Within r²SCAN+rVV10, orthorhombic sodium bismuthate (No. 62) is found to have an incompressibility of 107 GPa.

orthorhombic SrTi4O9 (No. 59) was studied in r²SCAN, where its incompressibility equals 98 GPa.

Within r²SCAN, CaCu5-type GdFe5 (No. 191) is found to have an incompressibility of 118 GPa.

Within r²SCAN+rVV10, cubic K2Sn2O3 is found to have an incompressibility of 30 GPa.

Within r²SCAN, monoclinic Ag2ZnGeTeS3 (No. 8) is found to have an incompressibility of 58 GPa.

tetragonal CaLa2Sb2 (No. 127) was studied in r²SCAN+rVV10, where its incompressibility equals 54 GPa.

Within r²SCAN+rVV10, Na2AsTe2 (P212121) is found to have an incompressibility of 21 GPa.

orthorhombic Sc3Ni4Si4 (No. 71) was studied in r²SCAN, where its incompressibility equals 151 GPa.

Within r²SCAN, RaMn2As2 (I4/mmm) is found to have an incompressibility of 49 GPa.

Within LDA, HfMoSb4 (Cm) is found to have an incompressibility of 107 GPa.

BaSn2S3 (P21/m) was studied in r²SCAN+rVV10, where its incompressibility equals 35 GPa.

Within PBEsol, Th3P4-type La3Te4 is found to have an incompressibility of 59 GPa. Experimentally, La3Te4 (I-43d) has a bulk modulus of 50 GPa (experimental value quoted in Table 1).

Within r²SCAN, beta-sodium aluminate is found to have an incompressibility of 88 GPa.

monoclinic TlIn5S8 (No. 8) was studied in r²SCAN+rVV10, where its incompressibility equals 45 GPa.

hexagonal Ti2CAs (No. 194) was studied in r²SCAN, where its incompressibility equals 182 GPa.

monoclinic K2GeSe4 (No. 14) was studied in r²SCAN+rVV10, where its incompressibility equals 18 GPa.

Within r²SCAN, tetragonal Hg2Cd2ZnTe5 (No. 119) is found to have an incompressibility of 42 GPa.

ScPd3Sn (Pnma) was studied in r²SCAN, where its incompressibility equals 141 GPa.

Within r²SCAN, tetragonal Ta2Re (No. 139) is found to have an incompressibility of 262 GPa.

CuGaAl4Se8 (P-42m) was studied in r²SCAN, where its incompressibility equals 45 GPa.

ZrGe (Cmcm) was studied in r²SCAN, where its incompressibility equals 131 GPa.

Within r²SCAN, monoclinic ScZr4N4 (No. 12) is found to have an incompressibility of 207 GPa.

Within r²SCAN, TaCoSi (Pnma) is found to have an incompressibility of 253 GPa.

Within r²SCAN+U, orthorhombic ZnAlCrO4 (No. 74) is found to have an incompressibility of 205 GPa.